Calculated properties

compound; space group; functional; bulk modulus [GPa]; experiment
CoSb3; Im-3; r²SCAN; 92; bulk modulus = 93 GPa (skutterudite)
Ta2AgB3; Pmmn, no. 59; r2SCAN+rVV10; 225; -
NiCrO3; P-1, no. 2; r2SCAN+U; 204; -
osmium monoboride; P-6m2, no. 187; GGA-PBEsol; 377; bulk modulus = 431 GPa (powder)
SrAs; P-62m, no. 189; r²SCAN; 43; -
ordered Hf0.5Ti0.5C; R-3m, no. 166; r²SCAN; 250; -
Al2BiSb; R3m; r2SCAN+rVV10; 52; -
Li6Mg2CdSi3Te12; I-4, no. 82; r²SCAN; 28; -
MgHg2In6P5S4; I-4m2, no. 119; r2SCAN+rVV10; 62; -
LiSiS; P-3m1, no. 164; r²SCAN; 52; -
Ti2GeO6; Pbcn; r²SCAN; 243; -
Sn8Ge3Si; P-4; r²SCAN; 49; -